## Mg3HgTe4 (space group I-42m)
HSE results
theoretical direct band gap: 2.30 eV

## Cd2Si3Se8 (space group P-4)
HSE results
theoretical direct band gap: 2.81 eV

## Li7I8 (space group C2)
HSE results
theoretical direct band gap: 3.05 eV

## NiGa12O19 (space group P1)
HSE results
theoretical direct band gap: 3.40 eV
theoretical E_gap with SO coupling: 3.34 eV

## Nb3TeI3Cl4 (space group P3m1)
r2SCAN+rVV10 results
theoretical direct band gap: 0.78 eV

## LiGd3W3SiO16 (space group P-4)
HSE results
theoretical direct band gap: 5.17 eV

## Be3Se2S (space group Cmc21)
HSE results
theoretical direct band gap: 4.23 eV
theoretical E_gap with SO coupling: 4.11 eV
crystallographic density Dx: 3.73 g/cc
formation energy ΔEcp relative to the most competing phases: 14 meV/atom

## ThOS (thorium oxysulfide) (space group P4/nmm)
HSE results
theoretical direct band gap: 1.99 eV
crystallographic density Dx: 8.80 g/cc
formation energy ΔEcp relative to the most competing phases: -98 meV/atom
expt.: band gap = 2.22 eV (single crystal, single-crystal optical absorption), density = 8.78 g/cm³ (PbFCl type, X-ray density)

## NaCa2BiTi4O12 (space group Pm)
r2SCANh results
theoretical direct band gap: 3.79 eV
theoretical E_gap with SO coupling: 3.79 eV
crystallographic density Dx: 5.02 g/cc
formation energy ΔEcp relative to the most competing phases: 9 meV/atom

## Lu3O4F (space group C2/c)
HSE results
theoretical direct band gap: 3.90 eV

## wurtzite boron arsenide (space group P63mc)
HSE results
theoretical direct band gap: 3.00 eV
crystallographic density Dx: 5.25 g/cc
formation energy ΔEcp relative to the most competing phases: 24 meV/atom
expt.: BAs (F-43m): density = 5.22 g/cm³; BAs (zinc blende, F-43m): smallest direct gap = 4.12 eV (300 K, spectroscopic ellipsometry)

## YSi3O (space group P-3m1)
HSE results
theoretical direct band gap: 2.01 eV

## TlCu3O2 (space group P-3m1)
r2SCAN+U results
theoretical direct band gap: 1.43 eV
theoretical E_gap with SO coupling: 0.78 eV

## Ca2HgAs2 (space group Cmc21)
HSE results
theoretical direct band gap: 0.88 eV
crystallographic density Dx: 5.61 g/cc
formation energy ΔEcp relative to the most competing phases: -7 meV/atom

## Rb3SbF6 (space group P21/c)
HSE results
theoretical direct band gap: 5.40 eV

## NaN (space group Pnma)
r²SCAN results
theoretical direct band gap: 1.30 eV

## CuGaSeS (space group I212121)
HSE results
theoretical direct band gap: 1.74 eV
expt.: CuGaSeS (I-42d): band gap = 2.08 eV (experimental value quoted from Samanta)

## Cs2I4O11 (space group P21)
HSE results
theoretical direct band gap: 4.40 eV
theoretical E_gap with SO coupling: 4.33 eV
crystallographic density Dx: 4.72 g/cc
formation energy ΔEcp relative to the most competing phases: 6 meV/atom

## SrAl2O(BO3)2 (space group R-3c)
HSE results
theoretical direct band gap: 6.42 eV

## ZnAlNOF6 (space group Imma)
HSE results
theoretical direct band gap: 2.39 eV

## SnSbTe3 (space group R-3)
HSE results
theoretical direct band gap: 0.60 eV
crystallographic density Dx: 5.67 g/cc
formation energy ΔEcp relative to the most competing phases: 50 meV/atom

## Mg6Se7 (space group P-3m1)
HSE results
theoretical direct band gap: 2.03 eV

## Li2PbSe3 (space group Cmc21)
HSE results
theoretical direct band gap: 1.73 eV

## ZnAlGeN3 (space group C2221)
HSE results
theoretical direct band gap: 3.66 eV
theoretical E_gap with SO coupling: 3.66 eV